First-principles data

crystal & space group & system & measured & functional & result \\
\hline
Mo$_6$Ta & No. 139 & - & - & DFT (r2SCAN) & formation energy -0.08 eV/atom \\
In$_2$MgTe$_4$ & No. 82 & - & - & an optimally tuned hybrid (PBE-based) & tuned share of exact exchange at short range 33.1 %; spread of the Wannier function that it's tuned on 3.15 Å² \\
Hf$_3$Sr$_2$O$_8$ & No. 12 & neutral missing oxygen atom, O-rich & - & DFT (r2SCAN) & formation energy 6.94 eV \\
Sr23Ca9O32 & P4/mmm & - & - & r2SCAN0 & density 4.65 g/cm³ \\
CuErAs$_2$ & No. 129 & - & volume 18.30 Å³/atom (293 K, diffraction) & DFT (r2SCAN) & volume 18.2 Å³/atom \\
Zr$_2$Y$_2$N$_3$ & No. 166 & - & - & DFT (r2SCAN) & mean surface energy of the equilibrium shape 1.22 J/m²; share of the equilibrium shape on its main form of face 97 %; flatness of the equilibrium shape 1; elongation of the equilibrium shape 1.12; sphericity of the equilibrium shape 0.81; formation energy of a 5 nm particle -1.490 eV per atom \\
Hg$_4$TeSe$_2$S & No. 121 & - & - & r2SCAN+rVV10 & volume 29.4 Å³/atom \\
FeSr$_3$N$_3$ & No. 176 & (10-12) surface plane & - & DFT (r2SCAN) & surface energy 0.84 J/m2 \\